DFT results

Calculations on N₂H₈RuCl₆ (Fm3̄m, #225) with r²SCAN+rVV10 yield an atomic volume of 13 Å^3/atom.
With r²SCAN+rVV10, we obtain for C₁₁H₈ClN₅O₇ (P1̄, #2) an atomic volume of 10 Å^3/atom.
Calculations on AlPtCa₂O₆ (P2₁/c, #14) with r2SCAN yield an atomic volume of 11 Å^3/atom.
Calculations on UCaNa₂Se₄ (P2/m, #10) with r²SCAN+rVV10 yield an atomic volume of 26 Å^3/atom.
Calculations on Mo₅W₆V (Immm, #71) with r2SCAN yield an atomic volume of 16 Å^3/atom.
Calculations on Zn₂Ni₂MgLa (P3̄m1, #164) with r2SCAN yield an atomic volume of 18 Å^3/atom.
Calculations on Cr₆CN₃ (R3, #146) with r2SCAN yield an atomic volume of 10 Å^3/atom.
Calculations on VAgNaBr₆ (C2, #5) with r²SCAN+U+rVV10 yield an atomic volume of 28 Å^3/atom.
Calculations on MnBiO₂Cl (P2₁/m, #11) with r²SCAN+U+rVV10 yield an atomic volume of 18 Å^3/atom.
Calculations on Ti2GeSi3 (C2221) with r2SCAN yield an atomic volume of 14 Å^3/atom.
Calculations on BaNaP₃O₆N₃H₃ (C2/m, #12) with r2SCAN yield an atomic volume of 12 Å^3/atom. In the lab, BaNaP3O6N3H3 (C2/m) shows a volume of 11.78 Å³/atom (diffraction).
Calculations on CuCsCl₃ (P6₁22, #178) with r²SCAN+rVV10 yield an atomic volume of 26 Å^3/atom. In experiments on it, the volume is 26.94 Å³/atom (diffraction).
With r2SCAN, we obtain for K₂TlC₂O₆ (C2/m, #12) an atomic volume of 15 Å^3/atom.
Calculations on Ga₂YLa (P4/mmm, #123) with r2SCAN yield an atomic volume of 25 Å^3/atom.
With r2SCAN, we obtain for Ta₂Ac₅O₁₂ (C2/m, #12) an atomic volume of 17 Å^3/atom.
With r2SCAN, we obtain for Co₂Y₂LaB₂N₃ (I4/mmm, #139) an atomic volume of 13 Å^3/atom.